{"formula": "Ba-Sr-Zn-Bi compound BaSrZn4Bi4", "sg": "P4/mmm, #123", "case": "superlattice with 1/1 periodicity", "xc": "PBEsol", "formation energy [eV per atom]": -0.35}
{"formula": "CdSiP2", "sg": "I-42d", "xc": "r2SCAN", "formation energy [eV per atom]": -0.28, "experimental value": "formation enthalpy -108.8 kJ/mol"}
{"formula": "Au2In2Bi", "sg": "P3m1", "xc": "r2SCAN", "formation energy [eV per atom]": -0.04}
{"formula": "Mn-Co-Fe-Al compound MnCoFe2Al8", "sg": "P4/mmm, #123", "case": "superlattice with 2/2 periodicity", "xc": "PBEsol", "formation energy [eV per atom]": -0.36}
{"formula": "uranium copper nickel phosphide (U2CuNiP4)", "sg": "P-4m2, #115", "case": "superlattice with 1/1 periodicity", "xc": "PET-OMat-S (machine-learned potential)", "formation energy [eV per atom]": -0.74}
{"formula": "Sc-Ni compound ScNi", "sg": "Pm-3m, #221", "xc": "RPA@r2SCAN", "remark": "doubtful: it includes the strain energy of another functional's geometry", "formation energy [eV per atom]": -0.47, "experimental value": "formation enthalpy -89.3 kJ/mol (give or take 0.024, by direct synthesis calorimetry)"}
{"formula": "Fe-Co-Ga compound Fe2CoGa", "sg": "F-43m, #216", "xc": "PET-OMat-S (machine-learned potential)", "formation energy [eV per atom]": -0.14}
{"formula": "manganese iron germanide (MnFe2Ge)", "sg": "P4/mmm, #123", "xc": "RPA@PBEsol", "remark": "doubtful: it includes the strain energy of another functional's geometry", "formation energy [eV per atom]": -0.12}
{"formula": "Y2Si3Ge3", "sg": "C2/m, #12", "case": "superlattice with 2/2 periodicity", "xc": "AM05", "remark": "doubtful: it includes the strain energy of another functional's geometry", "formation energy [eV per atom]": -0.47}
{"formula": "BiSbO4", "sg": "I41/a", "xc": "r2SCAN", "formation energy [eV per atom]": -1.44}
{"formula": "TaVMo2Mn2Ge2", "sg": "P-4m2", "case": "2 + 2 superlattice", "xc": "r2SCAN", "remark": "doubtful: it includes the strain energy of another functional's geometry", "formation energy [eV per atom]": -0.05}
{"formula": "Hf-Pd-Ru-Cu compound HfPdRuCu", "sg": "P4/mmm, #123", "case": "superlattice with 2/2 periodicity", "xc": "LDA", "remark": "doubtful: it includes the strain energy of another functional's geometry", "formation energy [eV per atom]": -0.47}
{"formula": "CeZrS4", "sg": "P4/nmm", "case": "2 + 2 superlattice", "xc": "r2SCAN", "formation energy [eV per atom]": -1.76}
{"formula": "Au8CuAgIn2", "sg": "Pmma", "case": "2 + 2 superlattice", "xc": "HSE06", "formation energy [eV per atom]": -0.10}
{"formula": "HfTiCr4", "sg": "Pmma", "case": "2 + 2 superlattice", "xc": "PET-OMat-S (machine-learned potential)", "formation energy [eV per atom]": -0.10}
{"formula": "Zr4S5Se2Te", "sg": "P3m1, #156", "xc": "HSE06+D3(BJ)", "remark": "doubtful: it includes the strain energy of another functional's geometry", "formation energy [eV per atom]": -1.64}
{"formula": "B2 PdAl", "xc": "rev-vdW-DF2", "formation energy [eV per atom]": -0.86, "experimental value": "PdAl (phase not stated): formation enthalpy -39 kcal/mol (298 K)"}
{"formula": "Mg2TiGeO6", "sg": "C2/m, #12", "case": "superlattice with 1/1 periodicity", "xc": "SevenNet-0 (machine-learned potential)", "formation energy [eV per atom]": -2.47}
{"formula": "LuScH2Br4", "sg": "P-3m1, #164", "case": "superlattice with 2/2 periodicity", "xc": "r2SCAN+D3(BJ)", "formation energy [eV per atom]": -1.74}
{"formula": "rubidium thallium fluoride (RbTlF2)", "sg": "Pmmn, #59", "case": "superlattice with 2/2 periodicity", "xc": "r2SCAN+rVV10", "formation energy [eV per atom]": -2.36}
{"formula": "yttrium germanide (YGe2)", "sg": "C2/m, #12", "xc": "PBEsol", "formation energy [eV per atom]": -0.61}
{"formula": "Pd2Pb2SeS", "sg": "P21, #4", "case": "superlattice with 4/4 periodicity", "xc": "rMS-RPBEl", "remark": "doubtful: it includes the strain energy of another functional's geometry", "formation energy [eV per atom]": -0.28}
{"formula": "La-Mg-Pb compound La2MgPb", "sg": "Fm-3m, #225", "xc": "PET-MAD-S 1.6 (machine-learned potential)", "formation energy [eV per atom]": -0.45}
{"formula": "A15 V3Al", "xc": "PET-OMat-S (machine-learned potential)", "formation energy [eV per atom]": -0.14}
{"formula": "Hf-Ni-Cu-Ga compound Hf2Ni3CuGa2", "sg": "P3m1, #156", "xc": "PET-OMat-S (machine-learned potential)", "formation energy [eV per atom]": -0.52}
{"formula": "rock-salt GaTe", "sg": "Fm-3m", "xc": "LDA", "remark": "doubtful: it includes the strain energy of another functional's geometry", "formation energy [eV per atom]": -0.23, "experimental value": "GaTe (C2/m): formation enthalpy -78.8 kJ/mol (298 K, calorimetry)"}
{"formula": "LaAg2Pb2", "sg": "I4/mmm", "xc": "PBEsol+D3(BJ)", "remark": "doubtful: it includes the strain energy of another functional's geometry", "formation energy [eV per atom]": -0.18}
{"formula": "Cu2C2N2SeS", "sg": "P3m1, #156", "case": "superlattice with 2/2 periodicity", "xc": "PBEsol", "formation energy [eV per atom]": 0.22}
{"formula": "Zr-Pt-Cu-In compound ZrPtCuIn", "sg": "P42/mmc, #131", "xc": "r2SCAN", "formation energy [eV per atom]": -0.61}
{"formula": "VCrB2", "sg": "C2/m", "case": "2 + 2 superlattice", "xc": "PBEsol", "formation energy [eV per atom]": -0.74}
{"formula": "Sr2Cu2AlGaN2", "sg": "P21/m", "case": "2 + 2 superlattice", "xc": "mBEEF", "remark": "doubtful: it includes the strain energy of another functional's geometry", "formation energy [eV per atom]": -0.55}
{"formula": "yttrium silicide (YSi3)", "sg": "Cmcm, #63", "xc": "N12", "formation energy [eV per atom]": -0.51}